Compound	Space group	Case	Functional	Remark	Compression modulus [GPa]	experiment
LaMgPO	R-3m	-	MACE-MPA-0 (machine-learned potential)	-	92	-
NaLiRaSnS4	I-4	-	PET-MAD-S 1.6 (machine-learned potential)	-	34	-
cubic Ni3CuO	No. 221	-	BEEF-vdW	-	154	-
hexagonal WCu3Al2	No. 194	-	SevenNet-0 (machine-learned potential)	-	130	-
trigonal Zr3TaGa2C2	No. 164	-	PET-OMat-S (machine-learned potential)	-	132	-
cubic TaMo2	No. 227	-	MACE-MPA-0 (machine-learned potential)	-	225	-
monoclinic MnCu2	No. 11	-	SevenNet-l3i5 (machine-learned potential)	doubtful: it relaxed to a cell whose proportions differ from the given one's by over 8%	96	-
tetragonal Pb5MgSe3S3	No. 123	-	DFT-PBEsol	-	55	-
rhombohedral Pb4GeS2Se3	No. 166	-	DFT-PBEsol	-	58	-
rhombohedral ZrTiPd2Si2	No. 160	-	hybrid DFT (HSE06)	-	157	-
tetragonal Ba2SeH2	No. 139	-	DFT-PBEsol	-	38	-
trigonal Sr3Nb2TiO9	No. 164	-	DFT-PBEsol	-	186	-
monoclinic Ir2Ga5	No. 15	-	PET-OMat-S (machine-learned potential)	-	103	-
monoclinic Mn3Pd4	No. 12	-	DFT-PBEsol	not the ground state	148	-
γ-CuBr	F-43m	-	DFT (r2SCAN)	-	50	bulk modulus 36.6 GPa (powder, high-pressure neutron diffraction)
rhombohedral CaIn2GeO6	No. 148	-	MACE-MPA-0 (machine-learned potential)	-	89	-
tetragonal Y2ScInN	No. 123	-	DFT-PBEsol	-	100	-
monoclinic Hf2PtSi2	No. 12	-	PET-OMat-S (machine-learned potential)	-	167	-
BaCaTe2	P4/mmm	-	DFT (LDA)	-	39	-
cubic In6Ga2N	No. 225	with the lattice vectors of Sc6Ga2N	hybrid DFT (HSE06)	-	111	-
tetragonal CuW8	No. 139	-	MACE-MPA-0 (machine-learned potential)	-	286	-
orthorhombic Cu3AuMg6	No. 38	-	SevenNet-l3i5 (machine-learned potential)	-	56	-
tetragonal Sr2RhPt3Si4	No. 115	-	PET-OMat-S (machine-learned potential)	-	114	-
tetragonal LaFePdSb2	No. 129	-	SevenNet-0 (machine-learned potential)	-	71	-